First-principles data

When CoCr$_{3}$N [Cmcm] is calculated with r2SCAN, the formation energy from the elements is -0.11 eV atom⁻¹.
We ran r2SCAN on SnPdScLi [F$\bar{4}$3m] and found that its formation energy from the elements is -0.83 eV atom⁻¹.
We ran r2SCAN+U on Mn$_{2}$NaSb$_{3}$O$_{6}$ [C2/m] and found that its formation energy from the elements is -1.33 eV atom⁻¹.
We ran r2SCAN on AlIn$_{3}$Ca$_{3}$ [C2/m] and found that its formation energy from the elements is -0.50 eV atom⁻¹.
We ran r2SCAN+U on VTa$_{2}$Ca$_{2}$O$_{8}$ [C2/c] and found that its formation energy from the elements is -3.13 eV atom⁻¹.
We ran r2SCAN on Fe3PtO [Pm-3m] and found that its formation energy from the elements is -0.41 eV atom⁻¹.
When Ni$_{4}$Ti$_{2}$HfAs$_{4}$ [Pm] is calculated with r2SCAN, the formation energy from the elements is -0.78 eV atom⁻¹.
When AlTi$_{3}$N [C2/m] is calculated with r2SCAN, the formation energy from the elements is -1.02 eV atom⁻¹.
We ran r2SCAN on Sn$_{4}$Sr$_{4}$Ba$_{3}$ [Immm] and found that its formation energy from the elements is -0.74 eV atom⁻¹.
When Ti$_{3}$LiCs$_{2}$F$_{12}$ [R$\bar{3}$m] is calculated with r2SCAN+U, the formation energy from the elements is -3.56 eV atom⁻¹.
We ran r2SCAN on ErNiAl2 [Cmcm] and found that its formation energy from the elements is -0.69 eV atom⁻¹.
We ran r2SCAN on TiPt2Zn2 [C2/m] and found that its formation energy from the elements is -0.68 eV atom⁻¹.
When PaCs$_{2}$Se$_{3}$ [Cmcm] is calculated with r2SCAN+rVV10, the formation energy from the elements is -1.55 eV atom⁻¹.
When Rb$_{2}$SiOS$_{2}$ [C2/m] is calculated with r2SCAN+rVV10, the formation energy from the elements is -1.76 eV atom⁻¹.
We ran r2SCAN+U+rVV10 on FeCaCs$_{2}$I$_{6}$ [C2/m] and found that its formation energy from the elements is -1.42 eV atom⁻¹.
We ran r2SCAN on Pt$_{3}$PdNi$_{3}$ [R$\bar{3}$] and found that its formation energy from the elements is -0.06 eV atom⁻¹.
When Al$_{2}$Au$_{8}$Ge [C2/m] is calculated with r2SCAN, the formation energy from the elements is -0.12 eV atom⁻¹.
When NiPd2Zn4 [I4/mmm] is calculated with r2SCAN, the formation energy from the elements is -0.36 eV atom⁻¹.
We ran r2SCAN on ScAsSe [Pnma] and found that its formation energy from the elements is -1.36 eV atom⁻¹.
When Cs$_{2}$H$_{6}$TeO$_{6}$Cl$_{2}$ [P2$_{1}$/c] is calculated with r2SCAN, the formation energy from the elements is -1.32 eV atom⁻¹.
Measurements on CoSc2 (I4/mcm) find a formation enthalpy of -80.09 kJ/mol (powder, direct synthesis calorimetry). We ran r2SCAN on CoSc$_{2}$ [C2/m] and found that its formation energy from the elements is -0.15 eV atom⁻¹.
We ran r2SCAN on Ga$_{3}$Pd$_{12}$Sb [P4/mmm] and found that its formation energy from the elements is -0.44 eV atom⁻¹.
When NH4CuWSe4 [P1] is calculated with r2SCAN+rVV10, the formation energy from the elements is -0.38 eV atom⁻¹.
We ran r2SCAN+rVV10 on V$_{2}$NiTe$_{6}$ [C2/m] and found that its formation energy from the elements is -0.27 eV atom⁻¹.
When Cr$_{3}$KS$_{3}$ [P6$_{3}$/m] is calculated with r2SCAN, the formation energy from the elements is -0.98 eV atom⁻¹.
We ran r2SCAN+U on NaUVO5 [C2/c] and found that its formation energy from the elements is -2.84 eV atom⁻¹.
When MnYLa$_{2}$S$_{5}$ [Cmc2$_{1}$] is calculated with r2SCAN, the formation energy from the elements is -2.16 eV atom⁻¹.
We ran r2SCAN on FeMnNbHf [P4mm] and found that its formation energy from the elements is -0.02 eV atom⁻¹.
We ran r2SCAN+rVV10 on IrRb$_{3}$O$_{2}$ [Pnnm] and found that its formation energy from the elements is -1.00 eV atom⁻¹.
We ran r2SCAN on HgRa$_{3}$Ge$_{2}$O$_{8}$ [P$\bar{3}$m1] and found that its formation energy from the elements is -2.19 eV atom⁻¹.
When MgSnSiO5 [C2/c] is calculated with r2SCAN, the formation energy from the elements is -2.53 eV atom⁻¹.
When VAg$_{3}$S$_{4}$ [C2/c] is calculated with r2SCAN, the formation energy from the elements is -0.43 eV atom⁻¹.